Calculated properties

We ran PBEsol on SrCaO2 (space group P4/mmm) (3 + 3 superlattice) and found that its atomic volume is 15.3 Å³/atom.

When AgAsCO (space group P21/m) is calculated with LDA, the atomic volume is 18.7 Å³/atom.

We ran PET-OMat-S+D3(BJ) (machine-learned potential) on ZrSn2S5Se (space group P3m1) (-1.6% biaxial strain parallel to (0001)) and found that its atomic volume is 22.4 Å³/atom.

We ran rigid-ion Morse (force field) on magnesium zinc oxide (Mg3ZnO4) (space group Pmmm) (-1.2% biaxial strain parallel to (001)) and found that its atomic volume is 9.3 Å³/atom.

We ran LDA on the Ca-Au-Al compound Ca2AuAl7 (space group P4mm) and found that its atomic volume is 19.5 Å³/atom.

We ran HSEsol on ZnAlSiN3 (space group P21) and found that its atomic volume is 10.2 Å³/atom.

We ran PBEsol on the Ba-Pd-Au compound BaPdAu2 (space group R-3m) and found that its atomic volume is 24.8 Å³/atom.

We ran r2SCAN+D3(BJ) on ScSBr (space group C2/m) and found that its atomic volume is 27.9 Å³/atom.

When Cs2Sn2Br2Cl3I (space group Amm2) is calculated with r2SCAN, the atomic volume is 38.9 Å³/atom.

We ran HSE06 on In3AlN3P (space group P3m1) and found that its atomic volume is 16.3 Å³/atom.

We ran HSE06 on lithium strontium antimonide (Li4SrSb2) (space group R-3m) and found that its atomic volume is 23.0 Å³/atom.

When calcium bromide (space group Fm-3m) is calculated with PBEsol, the atomic volume is 29.1 Å³/atom. In the lab, CaBr2 (Pnnm) shows a volume of 32.74 Å³/atom (diffraction).

We ran PET-OMAD-S (machine-learned potential) on gold copper indium telluride (AuCuIn2Te4) (space group I-4) and found that its atomic volume is 31.2 Å³/atom.

When A15 V3Ir (+3% uniaxial deformation along [001]) is calculated with SevenNet-0 (machine-learned potential), the atomic volume is 13.7 Å³/atom. Experimentally, unstrained V3Ir (Pm-3n) has a volume of 13.70 Å³/atom (diffraction).

We ran PBEsol on the Sc-Zr-Ag compound ScZrAg4 (space group P4/mmm) and found that its atomic volume is 18.1 Å³/atom.

We ran OFR2 on CuAu-type NbIr and found that its atomic volume is 15.6 Å³/atom. As measured, it has a volume of 15.67 Å³/atom (diffraction).